compound	space group	case	theory	remark	result	observed
tetragonal ordered In0.5Ga0.5As0.5P0.5	P-4m2	uniaxially strained by -0.75% along [001]	HSE	-	theoretical band gap 1.20 eV	-
AlGaAsSb	R3m	-	r2SCAN+rVV10	-	volume 25.9 Å³/atom	-
CaMg2Sb2	P-3m1	-	LDA	-	theoretical band gap 0.79 eV	-
Pb4CaTe5	I4/mmm	-	r2SCAN+SOC	-	hole mass (harmonic mean over directions) 0.086 m_e	-
rhombohedral BaZnInSn	R3m	-	rev-vdW-DF2	-	volume 31.2 Å³/atom	-
trigonal CsInBiH	P3m1	-	PET-MAD-S 1.6 (machine-learned potential)	without LO-TO splitting	top optical phonon 1473 cm-1	-
anhydrous copper nitroprusside (FeCuC5N6O)	-	+2.4% (001) biaxial strain	HSE	-	net moment 0.07 μB/atom	-
In2PbICl5	P1	-	GGA-PBEsol	-	mean distance from Cl to its nearest neighbour 2.537 Å	-
Zr2Cu4Si3Ge	Amm2	-	r2SCAN+SOC	-	energy of mixing from ZrCu2Si2 and ZrCu2Ge2 in the I4/mmm structure 2.371 meV/atom	-
tetragonal BeZnSi2As4	I-4	-	N12	-	elastic constant C13 56.82 GPa; elastic constant C33 134.9 GPa; elastic constant C44 69.45 GPa; Poisson's ratio (Hill average) 0.227; longitudinal speed of sound in a polycrystal 5.849 km/s; transverse speed of sound in a polycrystal 3.476 km/s	-
CdCN2	I-42d	-1.5% biaxial strain in the (100) plane	PET-OMAD-S+D3(BJ) (machine-learned potential)	-	volume 15.9 Å³/atom	unstrained CdCN2 (R-3m): volume 13.10 Å³/atom (diffraction)
orthorhombic MnCo2In3	Cmmm	-	GGA-PBEsol	-	density of states within about 0.2 eV of the Fermi level 0.731 states/eV per atom; spin polarisation near the Fermi level -44.00 %; shear modulus (Hill average) 49.33 GPa; Young's modulus (Hill average) 128.9 GPa; largest spin moment on one atom 3.129 μB; Poisson's ratio (Hill average) 0.307	-
Sc3HfZr2Ni6	C2/m	+2% biaxial strain in the (001) plane	HSE	-	volume 16.3 Å³/atom	-
monoclinic Cs3Rb3H3BrCl2	Cm	-	r2SCAN+D3(BJ)-ATM	-	volume 34.9 Å³/atom	-
monoclinic KRb2Sc3Te6	Cm	-	PET-OMat-S (machine-learned potential)	-	bulk modulus 29 GPa	-
orthorhombic FeGa	Cmcm	-	r2SCAN+rVV10	not the ground state	energy of formation 0.04 eV/atom	-
Mg2AgInTe4	I-42m	-	r2SCAN+D4	-	theoretical smallest direct gap 1.666 eV	-
trigonal AlB2P3	P3m1	at a pressure of 8 GPa	SOGGA	-	volume 13.2 Å³/atom	-
Hg2CuTi-type Ti2CoGe	-	-	PBEsol+DMFT	-	theoretical band gap 0.00 eV	-
tetragonal Pt4CuAl3	P4/mmm	-	GGA-PBEsol	without LO-TO splitting	top optical phonon 346 cm-1	-
AlB2-type TiB2	P6/mmm	+2.4% (10-10) biaxial strain	GGA-PBEsol	-	density of states within about 0.2 eV of the Fermi level 0.137 states/eV per atom; energy relative to the unstrained cell 18.87 meV/atom; mean in-plane stress, positive in tension 14.34 GPa	-
orthorhombic ordered In0.75Ga0.25P0.75As0.25	Amm2	+1% (001) biaxial strain	LDA	-	volume 24.4 Å³/atom	-
orthorhombic Sr2AuZn	Amm2	-	LDA	-	density of states within about 0.2 eV of the Fermi level 0.610 states/eV per atom; mean Fermi velocity 4.367 10⁵ m/s	-
monoclinic Cu10InSn	C2/m	-0.8% (010) biaxial strain	PET-MAD-S 1.6 (machine-learned potential)	without LO-TO splitting	top optical phonon 234 cm-1	-